Relaxed structures from a DFT study of Si on Zn's site in ZnSe (F-43m)

They can include metastable forms, forms that only their symmetry keeps from distorting, and reference structures, such as a clean host or a free molecule. Many lattices were held, and may come from another functional.

A supercell with the defect (32 Se, 1 Si and 31 Zn atoms, charge +2), relaxed in r2SCAN:
64
Lattice="0 11.3337 0 -11.3337 0 0 0 0 11.3337" pbc="T T T"
Zn -5.668 5.665 0.001
Zn -0.001 5.665 0.001
Zn -5.668 11.332 0.001
Si -0.001 11.332 0.001
Zn -2.87 2.867 0.074
Zn -8.466 8.463 0.074
Se -9.991 1.343 1.34
Se -1.34 9.994 1.34
Se -4.265 1.418 1.415
Se -7.097 4.236 1.413
Se -1.415 4.268 1.415
Se -9.916 7.068 1.415
Se -4.234 7.1 1.413
Se -7.066 9.918 1.415
Zn -5.675 2.842 2.845
Zn -8.492 5.659 2.845
Zn -2.845 5.673 2.845
Zn -5.661 8.489 2.845
Zn -2.87 0.072 2.87
Zn -0.075 2.867 2.87
Zn -11.262 8.463 2.87
Zn -8.466 11.259 2.87
Se -7.097 1.415 4.234
Se -9.918 4.236 4.233
Se -4.249 4.252 4.249
Se -7.081 7.084 4.249
Se -1.412 7.1 4.234
Se -4.234 9.921 4.233
Se -1.415 1.418 4.265
Se -9.916 9.918 4.265
Zn -8.492 2.842 5.662
Zn -2.845 2.842 5.676
Zn -5.668 5.665 5.668
Zn -0.001 5.665 5.668
Zn -8.491 8.488 5.675
Zn -2.845 8.489 5.661
Zn -5.668 11.332 5.668
Zn -0.001 11.332 5.668
Se -9.916 1.418 7.065
Se -4.234 1.416 7.097
Se -1.413 4.237 7.097
Se -7.081 4.253 7.081
Se -9.918 7.1 7.097
Se -4.249 7.084 7.081
Se -7.097 9.921 7.097
Se -1.415 9.919 7.065
Zn -8.466 0.072 8.465
Zn -5.662 2.842 8.492
Zn -11.262 2.868 8.465
Zn -8.491 5.672 8.492
Zn -2.845 5.659 8.492
Zn -5.675 8.489 8.492
Zn -0.075 8.463 8.465
Zn -2.871 11.259 8.465
Se -7.066 1.418 9.916
Se -4.234 4.236 9.918
Se -9.916 4.268 9.915
Se -7.097 7.1 9.918
Se -1.415 7.068 9.916
Se -4.265 9.919 9.916
Se -1.34 1.343 9.99
Se -9.991 9.993 9.99
Zn -8.466 2.868 11.262
Zn -2.87 8.463 11.261

A supercell with the defect (108 Se, 1 Si and 107 Zn atoms, charge +2), relaxed in r2SCAN:
216
Lattice="0 17.0006 0 -17.0006 0 0 0 0 17.0006" pbc="T T T"
Zn -11.29 0 0
Zn -5.711 0 0
Si 0 0 0
Zn -8.5 2.844 0
Zn -11.337 5.663 -0.001
Zn -5.663 5.663 0
Zn 0 5.711 0
Zn -14.157 8.5 0
Zn -8.5 8.5 0
Zn -2.844 8.5 0
Zn -11.337 11.337 0
Zn -5.664 11.337 0
Zn 0 11.289 0
Zn -8.5 14.156 0
Zn -2.876 2.876 0.086
Zn -14.125 14.125 0.086
Se -15.66 1.341 1.339
Se -1.34 15.661 1.34
Se -9.908 1.42 1.42
Se -4.277 1.415 1.416
Se -12.773 4.227 1.416
Se -7.084 4.254 1.415
Se -1.415 4.278 1.416
Se -15.58 7.093 1.42
Se -9.922 7.078 1.414
Se -4.254 7.084 1.415
Se -12.747 9.917 1.414
Se -7.079 9.922 1.414
Se -1.42 9.908 1.42
Se -15.585 12.724 1.416
Se -9.916 12.747 1.414
Se -4.228 12.773 1.417
Se -12.723 15.585 1.415
Se -7.092 15.581 1.42
Zn -8.5 0 2.844
Zn -11.325 2.832 2.831
Zn -14.169 5.675 2.831
Zn -8.503 5.672 2.835
Zn -11.329 8.498 2.835
Zn -5.673 8.502 2.835
Zn 0 8.5 2.844
Zn -8.498 11.328 2.835
Zn -2.832 11.325 2.832
Zn -5.676 14.169 2.832
Zn -2.876 0.084 2.877
Zn -5.692 2.852 2.853
Zn -0.086 2.876 2.877
Zn -2.853 5.692 2.853
Zn -14.148 11.308 2.853
Zn -16.917 14.124 2.877
Zn -11.309 14.148 2.853
Zn -14.125 16.915 2.876
Se -12.773 1.417 4.227
Se -15.583 4.228 4.227
Se -9.921 4.247 4.246
Se -12.754 7.08 4.246
Se -7.085 7.084 4.249
Se -9.916 9.916 4.249
Se -4.247 9.921 4.247
Se -7.08 12.754 4.247
Se -1.418 12.773 4.228
Se -4.228 15.583 4.228
Se -7.084 1.415 4.254
Se -1.415 1.415 4.277
Se -4.252 4.252 4.252
Se -1.414 7.084 4.254
Se -15.586 9.916 4.254
Se -12.748 12.749 4.251
Se -15.585 15.585 4.277
Se -9.916 15.586 4.254
Zn -11.337 0 5.664
Zn -5.664 0 5.664
Zn 0 0 5.712
Zn -14.169 2.832 5.675
Zn -8.503 2.836 5.672
Zn -2.853 2.852 5.692
Zn -11.333 5.667 5.667
Zn -5.673 5.673 5.673
Zn 0 5.663 5.664
Zn -14.165 8.498 5.672
Zn -8.5 8.5 5.67
Zn -2.836 8.503 5.672
Zn -11.328 11.327 5.673
Zn -5.668 11.333 5.668
Zn 0 11.337 5.664
Zn -14.148 14.147 5.691
Zn -8.498 14.165 5.672
Zn -2.832 14.169 5.676
Se -15.58 1.42 7.092
Se -9.922 1.414 7.078
Se -4.254 1.415 7.084
Se -12.754 4.247 7.079
Se -7.084 4.25 7.084
Se -1.415 4.254 7.084
Se -15.586 7.079 7.078
Se -9.918 7.082 7.082
Se -4.25 7.084 7.085
Se -12.751 9.916 7.084
Se -7.082 9.918 7.082
Se -1.414 9.922 7.079
Se -15.586 12.747 7.084
Se -9.916 12.751 7.085
Se -4.247 12.754 7.08
Se -12.747 15.586 7.084
Se -7.079 15.586 7.078
Se -1.42 15.58 7.092
Zn -14.156 0 8.5
Zn -8.5 0 8.5
Zn -2.844 0 8.5
Zn -11.328 2.836 8.498
Zn -5.672 2.836 8.503
Zn 0 2.844 8.5
Zn -14.165 5.672 8.498
Zn -8.5 5.67 8.5
Zn -2.836 5.672 8.503
Zn -11.331 8.5 8.5
Zn -5.671 8.5 8.5
Zn 0 8.5 8.5
Zn -14.165 11.328 8.503
Zn -8.501 11.33 8.501
Zn -2.836 11.328 8.498
Zn -11.329 14.165 8.503
Zn -5.673 14.165 8.498
Zn 0 14.156 8.5
Se -12.746 1.415 9.916
Se -7.078 1.414 9.922
Se -1.42 1.42 9.908
Se -9.916 4.25 9.916
Se -4.247 4.247 9.921
Se -15.585 4.254 9.916
Se -12.751 7.085 9.916
Se -7.082 7.082 9.918
Se -1.414 7.079 9.922
Se -15.586 9.922 9.922
Se -9.918 9.919 9.918
Se -4.25 9.916 9.916
Se -1.415 12.747 9.916
Se -12.754 12.754 9.921
Se -7.085 12.751 9.916
Se -15.58 15.581 9.908
Se -9.922 15.587 9.922
Se -4.254 15.586 9.916
Zn -11.337 0 11.337
Zn -5.664 0 11.337
Zn 0 0 11.289
Zn -8.498 2.836 11.328
Zn -2.832 2.832 11.325
Zn -14.147 2.853 11.308
Zn -11.327 5.673 11.327
Zn -5.668 5.667 11.333
Zn 0.001 5.663 11.337
Zn -14.165 8.503 11.328
Zn -8.5 8.5 11.33
Zn -2.836 8.497 11.328
Zn -11.333 11.333 11.333
Zn -5.673 11.327 11.328
Zn 0 11.337 11.337
Zn -2.853 14.147 11.309
Zn -14.169 14.169 11.325
Zn -8.503 14.165 11.329
Se -15.584 1.416 12.722
Se -9.916 1.415 12.746
Se -12.748 4.252 12.748
Se -15.586 7.085 12.746
Se -1.414 9.916 12.746
Se -4.252 12.748 12.749
Se -7.084 15.586 12.747
Se -1.415 15.585 12.722
Se -4.227 1.417 12.773
Se -7.08 4.247 12.754
Se -1.417 4.228 12.773
Se -9.916 7.085 12.751
Se -4.247 7.08 12.754
Se -12.754 9.921 12.754
Se -7.084 9.916 12.751
Se -15.583 12.773 12.773
Se -9.921 12.754 12.754
Se -12.773 15.584 12.773
Zn -14.125 0.085 14.124
Zn -16.915 2.876 14.124
Zn -11.308 2.852 14.148
Zn -14.147 5.692 14.147
Zn -2.852 11.308 14.148
Zn -5.692 14.148 14.148
Zn -0.086 14.124 14.124
Zn -2.876 16.915 14.124
Zn -8.5 0 14.157
Zn -5.675 2.832 14.169
Zn -8.498 5.672 14.165
Zn -2.832 5.675 14.169
Zn -11.328 8.503 14.165
Zn -5.672 8.498 14.165
Zn 0 8.5 14.157
Zn -14.169 11.325 14.169
Zn -8.503 11.329 14.165
Zn -11.325 14.169 14.169
Se -12.723 1.416 15.584
Se -7.092 1.42 15.581
Se -4.227 4.227 15.584
Se -15.584 4.278 15.584
Se -9.916 4.254 15.586
Se -12.746 7.085 15.586
Se -7.078 7.078 15.586
Se -1.42 7.092 15.58
Se -15.58 9.908 15.58
Se -9.922 9.923 15.586
Se -4.254 9.916 15.586
Se -7.084 12.747 15.586
Se -1.416 12.723 15.585
Se -12.773 12.774 15.584
Se -9.908 15.581 15.58
Se -4.277 15.585 15.585
Se -1.339 1.341 15.66
Se -15.66 15.661 15.66
Zn -14.125 2.876 16.915
Zn -2.876 14.124 16.915

A supercell with the defect (32 Se, 1 Si and 31 Zn atoms, charge +2), relaxed in HSE06 with r2SCAN's correction to the forces for the k-mesh:
64
Lattice="0 11.401 0 -11.401 0 0 0 0 11.401" pbc="T T T"
Si -0.001 -0.001 0.001
Zn -5.702 5.699 0.001
Zn -0.001 5.699 0.001
Zn -5.702 11.399 0.001
Zn -2.887 2.884 0.078
Zn -8.516 8.514 0.078
Se -10.062 1.339 1.338
Se -1.336 10.065 1.336
Se -4.292 1.427 1.424
Se -7.142 4.26 1.419
Se -1.424 4.294 1.424
Se -9.975 7.109 1.423
Se -4.257 7.144 1.419
Se -7.107 9.977 1.424
Zn -2.886 0.077 2.886
Zn -5.71 2.86 2.862
Zn -0.079 2.885 2.887
Zn -8.541 5.692 2.862
Zn -2.862 5.709 2.862
Zn -11.325 8.515 2.886
Zn -5.693 8.539 2.862
Zn -8.516 11.323 2.887
Se -7.141 1.422 4.258
Se -1.424 1.427 4.292
Se -9.979 4.26 4.258
Se -4.275 4.278 4.275
Se -7.123 7.126 4.275
Se -1.419 7.144 4.257
Se -9.974 9.977 4.291
Se -4.257 9.982 4.257
Zn -8.542 2.859 5.694
Zn -2.862 2.86 5.71
Zn -5.702 5.699 5.702
Zn -0.002 5.699 5.701
Zn -8.541 8.539 5.71
Zn -2.862 8.539 5.693
Zn -5.702 11.399 5.701
Zn -0.001 11.399 5.701
Se -9.975 1.426 7.107
Se -4.258 1.422 7.141
Se -7.124 4.277 7.124
Se -1.42 4.26 7.141
Se -9.979 7.143 7.141
Se -4.275 7.126 7.123
Se -7.141 9.982 7.141
Se -1.424 9.977 7.107
Zn -8.517 0.076 8.517
Zn -11.325 2.884 8.516
Zn -5.694 2.859 8.542
Zn -8.542 5.707 8.542
Zn -2.862 5.692 8.541
Zn -5.709 8.539 8.541
Zn -0.078 8.514 8.516
Zn -2.887 11.323 8.516
Se -7.108 1.426 9.975
Se -9.975 4.293 9.975
Se -4.258 4.26 9.979
Se -7.141 7.143 9.979
Se -1.424 7.11 9.974
Se -4.291 9.977 9.974
Se -1.338 1.339 10.062
Se -10.062 10.063 10.062
Zn -8.517 2.884 11.325
Zn -2.886 8.515 11.324

A supercell with the defect (32 Se, 1 Si and 31 Zn atoms, charge +2), relaxed in PBEsol with r2SCAN's correction to the forces for the k-mesh:
64
Lattice="0 11.2805 0 -11.2805 0 0 0 0 11.2805" pbc="T T T"
Zn -5.642 5.638 0
Zn -0.001 5.637 0.001
Zn -5.642 11.279 0.001
Si -0.002 11.279 0.001
Zn -2.853 2.85 0.071
Zn -8.431 8.427 0.07
Se -9.932 1.349 1.344
Se -1.346 9.935 1.345
Se -4.246 1.411 1.409
Se -7.063 4.218 1.406
Se -1.409 4.249 1.409
Se -9.87 7.034 1.408
Se -4.216 7.065 1.407
Se -7.032 9.872 1.409
Zn -5.648 2.829 2.831
Zn -8.452 5.633 2.831
Zn -2.832 5.644 2.832
Zn -5.637 8.448 2.832
Zn -2.854 0.067 2.854
Zn -0.071 2.85 2.853
Zn -11.214 8.426 2.854
Zn -8.431 11.21 2.853
Se -7.063 1.409 4.214
Se -1.409 1.411 4.246
Se -9.871 4.218 4.214
Se -4.23 4.232 4.23
Se -7.049 7.05 4.23
Se -1.408 7.065 4.216
Se -9.87 9.871 4.246
Se -4.216 9.873 4.216
Zn -5.642 -0.001 5.641
Zn -8.451 2.83 5.634
Zn -2.831 2.829 5.648
Zn -5.642 5.639 5.641
Zn -0.001 5.638 5.642
Zn -8.452 8.449 5.648
Zn -2.832 8.448 5.637
Zn -0.001 11.279 5.641
Se -9.868 1.412 7.03
Se -7.048 4.233 7.048
Se -4.231 7.05 7.048
Se -1.409 9.872 7.032
Se -4.214 1.41 7.063
Se -1.406 4.218 7.063
Se -9.871 7.066 7.063
Se -7.063 9.874 7.063
Zn -8.429 0.069 8.429
Zn -11.212 2.851 8.429
Zn -0.071 8.427 8.43
Zn -2.853 11.21 8.43
Zn -5.634 2.83 8.451
Zn -8.451 5.647 8.451
Zn -2.831 5.634 8.452
Zn -5.647 8.45 8.452
Se -1.344 1.349 9.931
Se -7.03 1.412 9.868
Se -4.214 4.218 9.871
Se -9.868 4.25 9.868
Se -1.408 7.034 9.87
Se -7.063 7.067 9.871
Se -9.931 9.936 9.931
Se -4.246 9.872 9.87
Zn -8.43 2.851 11.211
Zn -2.854 8.426 11.214
